{"compound": "lithium germanide Li3Ge", "space_group": "Fm-3m", "method": "r²SCAN", "bulk modulus [GPa]": 35}
{"compound": "rock-salt HfC", "method": "r²SCAN", "bulk modulus [GPa]": 253, "measured": "bulk modulus 242 GPa (B1 NaCl, 298 K)"}
{"compound": "ordered InP0.5As0.5", "space_group": "P-4m2", "method": "PET-OMat-S (machine-learned potential)", "bulk modulus [GPa]": 53}
{"compound": "yttrium scandium indium nitride YSc2InN4", "space_group": "I4/mmm", "method": "PET-OMAD-S (machine-learned potential)", "bulk modulus [GPa]": 183}
{"compound": "SnS2O6", "space_group": "Pa-3", "method": "SevenNet-l3i5 (machine-learned potential)", "bulk modulus [GPa]": 43}
{"compound": "lead tin selenide Pb6SnSe7", "space_group": "I4/mmm", "method": "MACE-MPA-0 (machine-learned potential)", "bulk modulus [GPa]": 44}
{"compound": "strontium zirconium tin oxide Sr2ZrSnO6", "space_group": "Pmm2", "method": "rigid-ion Morse (force field)", "remark": "doubtful", "bulk modulus [GPa]": 168}
{"compound": "HfOS", "space_group": "P2_13", "method": "PET-OMAD-S (machine-learned potential)", "bulk modulus [GPa]": 142}
{"compound": "Ru-Ni-Co compound Ru2NiCo", "space_group": "R-3m", "method": "PET-OMat-S (machine-learned potential)", "bulk modulus [GPa]": 224}
{"compound": "lead tin selenide Pb4SnSe5", "space_group": "I4/mmm", "method": "GFN1-xTB (tight binding)", "bulk modulus [GPa]": 98}
{"compound": "Ta", "space_group": "Im-3m", "method": "AM05", "bulk modulus [GPa]": 209, "measured": "bulk modulus 191.6 GPa (single crystal, resonant ultrasound spectroscopy)"}
{"compound": "tin lead silicide Sn2PbSi", "space_group": "Pmm2", "method": "PET-OMat-S (machine-learned potential)", "bulk modulus [GPa]": 38}
{"compound": "Al3PAs2", "space_group": "P3m1", "method": "revPBE", "bulk modulus [GPa]": 70}
{"compound": "zirconium germanide ZrGe", "space_group": "Fm-3m", "method": "PET-MAD-S 1.6 (machine-learned potential)", "bulk modulus [GPa]": 116}
{"compound": "vanadium iron carbide VFeC", "space_group": "P3m1", "method": "SevenNet-0 (machine-learned potential)", "bulk modulus [GPa]": 202}
{"compound": "TlGaOSe", "space_group": "Pmm2", "method": "MACE-MPA-0 (machine-learned potential)", "bulk modulus [GPa]": 45}